Calculated properties

According to r²SCAN+SOC, CrN4NbW2 [P3m1, trigonal] (+2% biaxial strain in the (0001) plane, other dimensions held) has a density of states within about 0.4 eV of the Fermi energy of 0.505 states/eV per atom.
At the MACE-MPA-0 (machine-learned potential) level, RhCo [P3m1] shows a shear modulus (VRH average) of 114.4 GPa, a VRH-averaged elastic modulus E of 294.7 GPa, an elastic constant C11 of 416.0 GPa, an elastic constant C12 of 165.8 GPa, an elastic constant C13 of 133.3 GPa and an elastic constant C33 of 389.9 GPa.
According to PBEsol+D3, ordered Mg0.5Zn0.5Cu3 [P4/mmm, tetragonal] (+0.8% biaxial strain in the (110) plane) has a density of states within about 0.2 eV of the Fermi energy of 0.298 states/eV per atom.
According to HSE06@PBE, Sn2S3Se [Imm2] (+2.4% uniaxial strain along [100], other dimensions held) has a theoretical minimum direct band gap of 1.646 eV.
At the MACE-MPA-0 (machine-learned potential) level, RbO [P63/mmc] shows a V/N of 22.7 Å^3/atom.
According to DFT (r2SCAN), AlGa2O6Sc [R3, rhombohedral] has an elastic constant C13 of 124.6 GPa, an elastic constant C33 of 338.1 GPa, an elastic constant C44 of 93.10 GPa, a VRH Poisson's ratio of 0.298, a polycrystalline longitudinal sound velocity of 8.252 km s⁻¹ and a vt (polycrystal) of 4.423 km s⁻¹.
According to DFT (r2SCAN), ordered W0.5Mo0.5O3 [P4/nmm, tetragonal] (+1% biaxial strain in the (001) plane) has a length of lattice vector a of 5.347 angstrom, a cell length c of 7.960 angstrom, a ρ of 5.483 g/cm³, a mean NN distance of 1.820 angstrom, a shortest W–neighbor distance in the first coordination shell of 1.744 angstrom and a longest W–X distance (X = first-shell neighbor) of 1.914 angstrom.
According to DFT (PBE), ordered GeS0.5Te0.5 [Cm, monoclinic] (-1.2% uniaxial strain along [100]) (remark: doubtful) has a hole effective mass (harmonic mean over directions) of 0.207 m0.
Measurements on WS2 (R3m) find an optical gap of 2.07 eV (3R). At the GW (G0W0@PBE) level, 3R-tungsten disulphide shows a theoretical band gap Eg of 1.30 eV.
According to r²SCAN+D3(BJ), CdO4Sn3 [Pmm2, orthorhombic] (at 3 GPa) has a V/N of 15.8 Å^3/atom.
At the PET-MAD-S 1.6 (machine-learned potential) level, ordered Cd0.5Hg0.5S0.5Se0.5 [R3m, rhombohedral] (-3% biaxial strain in the (0001) plane) shows a strain energy of 13.33 meV per atom and an avg. in-plane stress (+ = tension) of -2.611 GPa.
At the PET-MAD-S 1.6 (machine-learned potential) level, SnSiO4 [C2221] (+2% biaxial strain in the (001) plane) shows a V/N of 16.8 Å^3/atom.
According to DFT (PBE), ordered Ga0.5Al0.5As0.5Sb0.5 [R3m, rhombohedral] (at 1 GPa) has an effective mass of electrons of 0.06 m0.
As measured, LaCrO3 (Pnma) has a band gap of 3.21 eV (powder). At the PBE0 level, lanthanum chromium oxide [Pnma, orthorhombic] (remark: not the ground state) shows a theoretical band gap Eg of 4.39 eV.
Experimentally, unstrained BBa2Cl17Zr6 (I4/m) has a = 11.473, c = 9.881 Å (diffraction). According to DFT (PBEsol), BBa2Cl17Zr6 [I4/m, tetragonal] (+1.2% biaxial strain in the (110) plane) has a cell length c of 9.965 angstrom, a ρ of 3.635 g/cm³, a mean NN distance of 2.532 angstrom, a shortest Zr–neighbor distance in the first coordination shell of 2.281 angstrom, a longest Zr–X distance (X = first-shell neighbor) of 2.665 angstrom and a strain perpendicular to the (110) plane of -0.756 %.
At the DFT-LDA level, AgBiIn2 [P4/mmm, tetragonal] shows a V/N of 23.4 Å^3/atom.
At the r²SCAN+D3(BJ) level, SnGeS2Se2 [Pm] shows a formation energy of -0.35 eV per atom.
Experimentally, BaZr0.5Sn0.5O3 (alloy, Pm-3m) at ambient pressure has a band gap of 4.2 eV (UV-vis diffuse reflectance at room temperature). According to DFT (PBE), Ba2O6SnZr [P4/mmm, tetragonal] (at 10 GPa) has a theoretical minimum direct band gap of 2.877 eV.
At the DFT (PBEsol) level, a free-standing 2D crystal of gallium(II) selenide shows a length of lattice vector a of 3.739 angstrom, a mean NN distance of 2.445 angstrom and a height difference Δz between the highest and lowest atoms of 4.785 angstrom.
Measurements on InTe (I4/mcm) find a band gap of 0.22 eV (polycrystal, optical absorption). At the HSE06+D3(BJ) level, indium monotelluride [C2/m, monoclinic] (remark: doubtful: the step to a band edge, which was taken from another method's bands, may not hold here) shows a theoretical minimum direct band gap of 0.702 eV.
According to PBE0, ordered Ba0.5Sr0.5MnO3 [P-6m2, hexagonal] (+2.4% uniaxial strain along [1-100]) (remark: not the ground state) has a theoretical band gap Eg of 3.47 eV.
According to optB86b-vdW, K3NaTe2O6 [P-3] (-3.6% biaxial strain in the (0001) plane) has a hole effective mass (harmonic mean over directions) of 2.180 m0.
At the PBE+D3(BJ) level, ordered AlSe0.75S0.25 [P3m1, trigonal] (-0.5% uniaxial strain along [11-20]) shows a V/N of 23.7 Å^3/atom.
At the DFT (PBE) level, Hg2SnF6 [P-31m] shows a hole effective mass (harmonic mean over directions) of 0.852 m0, a shear modulus (VRH average) of 12.43 GPa, a VRH-averaged elastic modulus E of 34.56 GPa, an elastic constant C11 of 82.68 GPa, an elastic constant C12 of 58.21 GPa and an elastic constant C13 of 47.74 GPa.